compound; space group; case; method; remark; result; experimental value
Lu2 Mo1 O6; I-42m, #121; yttrium dopant on a lutetium site (YLu), 1 out of 8; HSE; -; "calculated widest gap in the density of states around EF 5.051 eV; calculated occupied-unoccupied gap 5.051 eV"; -
Ca2 Cr1 O7 P1; Cm, #8; -; HISS; doubtful; calculated widest gap in the density of states around EF 3.358 eV; -
Br5 Cs1 Rb4; Immm, #71; -; r²SCAN; -; "calculated widest gap in the density of states around EF 4.864 eV; calculated occupied-unoccupied gap 4.864 eV"; -
Al2 Ga1 In1 O6; R3m, #160; -; vdW-DF-cx; -; "calculated widest gap in the density of states around EF 2.450 eV; calculated occupied-unoccupied gap 2.450 eV"; -
Lu2Si2O7 (lutetium disilicate); C2/m, #12; barium dopant on a lutetium site (BaLu), 1 out of 6; DD-r2SCANH; -; "calculated widest gap in the density of states around EF 6.424 eV; calculated occupied-unoccupied gap 1.268 eV; net spin magnetic moment per cell 1 μ_B; max. atomic spin moment ms 0.315 μ_B"; undoped Lu2Si2O7 (C2/m): optical gap = 7.15 eV (10 K, exciton peak in synchrotron VUV luminescence excitation)
As1 S2; P21, #4; vanadium dopant on an arsenic site (site 3 of 4), 1 out of 8; DD-r2SCANH; -; "calculated widest gap in the density of states around EF 1.536 eV; calculated occupied-unoccupied gap 1.536 eV; net spin magnetic moment per cell 2 μ_B; max. atomic spin moment ms 1.931 μ_B"; -
Ac1 Be1 Ge1 H1; P3m1, #156; neutral germanium vacancy (VGe), calculated in a cell of 36 atoms; r²SCAN; -; "calculated widest gap in the density of states around EF 0.552 eV; calculated occupied-unoccupied gap 0.000 eV"; -
C9 Li5 O10 P1; Cm, #8; large pair separation; HSE; -; "calculated widest gap in the density of states around EF 2.792 eV; calculated occupied-unoccupied gap 2.792 eV; energy of the pair relative to the two isolated defects -2.606 eV"; -
ilmenite-type magnesium metasilicate; -; antimony dopant on a magnesium site (SbMg), 1 out of 14; HSE; -; "calculated widest gap in the density of states around EF 2.386 eV; calculated occupied-unoccupied gap 2.180 eV; net spin magnetic moment per cell 1 μ_B; max. atomic spin moment ms 0.216 μ_B"; undoped MgSiO3 (enstatite, Pbca): band gap = 8.8 eV (300 K, normal-incidence specular reflectance)
MoO3-II; P21/m; Cr substituting for Mo, 1 in 8; HISS; -; "calculated widest gap in the density of states around EF 3.543 eV; calculated occupied-unoccupied gap 3.543 eV"; undoped MoO3 (Pnma): band gap = 2.9 eV
La4Y2O9; P1; N substituting for O (site 8 of 9), 1 in 18; HISS; doubtful; calculated widest gap in the density of states around EF 3.024 eV; -
Hg2 S3 Se1 Zn2; Pm, #6; arsenic dopant on a sulfur site (AsS) (site 2 of 3), 1 out of 12; r2SCAN-L; -; "calculated widest gap in the density of states around EF 0.483 eV; calculated occupied-unoccupied gap 0.000 eV"; -
kieserite-type H2CoSO5; -; nitrogen dopant on an oxygen site (NO) (next to 1 H and 1 S), N doping level: 10%; MS2; -; "calculated widest gap in the density of states around EF 1.139 eV; calculated occupied-unoccupied gap 0.189 eV"; -
CsCaI3 (caesium calcium iodide); R-3c, #167; bromine dopant on an iodine site (BrI), 1 out of 18; HSE; doubtful: the cells may differ in a second way, such as a distortion that only some of them made, so their differences needn't come from the stated change; "calculated widest gap in the density of states around EF 4.899 eV; calculated occupied-unoccupied gap 4.899 eV"; -
InGaAlP3; Pm; neutral In vacancy (site 1 of 2), 24-atom cell; vdW-DF3-opt1; -; "calculated widest gap in the density of states around EF 1.069 eV; calculated occupied-unoccupied gap 0.000 eV"; -
Ba2ScTaO6; P4/mmm; -; HSE; -; "calculated widest gap in the density of states around EF 2.370 eV; calculated occupied-unoccupied gap 2.370 eV"; Ba2ScTaO6 (Fm-3m): band gap = 4.66 eV (powder, diffuse reflectance)
Ge1 O8 Si1 U2; I-4, #82; -; PBEsol+SOC; doubtful: the moment doesn't fit the electron count, so bands are partly filled on this k-mesh; "calculated widest gap in the density of states around EF 2.653 eV; calculated occupied-unoccupied gap 0.000 eV"; -
Ga4As3Sb; Pmm2; -; RS-DDH; -; "calculated widest gap in the density of states around EF 0.573 eV; calculated occupied-unoccupied gap 0.573 eV"; GaAs0.75Sb0.25 (alloy, F-43m): band gap = 1.08 eV (film, 300 K, photoemission)
Cl2 Hg3 Se2; I213, #199; bismuth dopant on a selenium site (BiSe), 1 out of 8; HSE; -; "calculated widest gap in the density of states around EF 0.866 eV; calculated occupied-unoccupied gap 0.654 eV; net spin magnetic moment per cell 1 μ_B; max. atomic spin moment ms 0.216 μ_B"; undoped Cl2 Hg3 Se2 (I213): band gap = 3.2 eV (diffuse reflectance)
zinc-blende InAs; F-43m; -; HSEsol; -; "calculated widest gap in the density of states around EF 0.426 eV; calculated occupied-unoccupied gap 0.426 eV"; band gap = 0.36 eV
Ge8 S3 Te5; Cm, #8; neutral antisite sulfur on the germanium sublattice (SGe) (site 3 of 5), calculated in a cell of 32 atoms; r2SCAN0; doubtful; "calculated widest gap in the density of states around EF 1.159 eV; calculated occupied-unoccupied gap 1.159 eV"; -
Ga7 In1 P8; I-4m2, #119; germanium dopant on a phosphorus site (GeP) (next to 4 Ga), 1 out of 16; TASK; -; "calculated widest gap in the density of states around EF 1.944 eV; calculated occupied-unoccupied gap 0.000 eV"; -
Ca5 Co1 O6; C2/m, #12; neutral calcium self-interstitial (Ca_{i}), calculated in a cell of 36 atoms; HSE; doubtful; calculated widest gap in the density of states around EF 2.484 eV; -
Al1 In3 N4; Amm2, #38; neutral indium vacancy (VIn) (site 2 of 2), calculated in a cell of 32 atoms; HSE; -; "calculated widest gap in the density of states around EF 0.861 eV; calculated occupied-unoccupied gap 0.861 eV; net spin magnetic moment per cell 3 μ_B; max. atomic spin moment ms 0.684 μ_B"; -
Ag4 Cd1 Ge2 S7; Cc, #9; -; PBEsol+D3(BJ); -; "calculated widest gap in the density of states around EF 0.619 eV; calculated occupied-unoccupied gap 0.619 eV"; -
Al5 As4 In1 P2; Pm, #6; neutral arsenic vacancy (VAs) (site 2 of 4), calculated in a cell of 24 atoms; GGA-PBEsol; -; "calculated widest gap in the density of states around EF 0.376 eV; calculated occupied-unoccupied gap 0.000 eV"; -
calcium metagermanate wollastonite; P-1, #2; -; GW (G₀W₀@r2SCAN); -; "calculated widest gap in the density of states around EF 6.152 eV; calculated occupied-unoccupied gap 6.152 eV"; -
Ga1 Ge1 O3; P-31m, #162; -; GGA-PBEsol; -; "calculated widest gap in the density of states around EF 2.221 eV; calculated occupied-unoccupied gap 2.221 eV"; -
Na8 Sb1 Se7; P-6m2, #187; near configuration; HISS; doubtful; calculated widest gap in the density of states around EF 0.693 eV; -
NaAgC2N2; R-3m; Au substituting for Ag, 1 in 4; HSE; -; "calculated widest gap in the density of states around EF 3.480 eV; calculated occupied-unoccupied gap 3.480 eV"; -
BaMgLa2O5; Immm; neutral Ba vacancy, 45-atom cell; r2SCAN+D3(BJ)-ATM; -; "calculated widest gap in the density of states around EF 3.515 eV; calculated occupied-unoccupied gap 0.000 eV"; -
YGaAl2N4; Pm; Ge substituting for Ga, 1 in 4; HSE; -; "calculated widest gap in the density of states around EF 2.917 eV; calculated occupied-unoccupied gap 0.000 eV"; -